Crystal, Space group, Theory, Cell volume per atom [Å³ per atom], lab value
ZnSiN₂, No. 160, PET-OMAD-S+D3(BJ) (machine-learned potential), 10.3, -
WIr, I41/amd, DFT (LDA), 14.5, WIr (Pmma): volume 14.78 Å³/atom (diffraction)
ScHfC₂, No. 194, DFT-HSE06, 12.6, -
TaRh2Zn, Fm-3m, rev-vdW-DF2, 14.7, -
Ti2CuAl2, I4mm, DFT-r2SCAN, 15.0, -
MgAgCuIn, No. 216, DFT (LDA), 16.3, -
Cd₂Hg₂Se₃Te, No. 156, DFT-r2SCAN, 30.7, -
Al₃Cu₂Ni, No. 74, SevenNet-0 (machine-learned potential), 15.0, -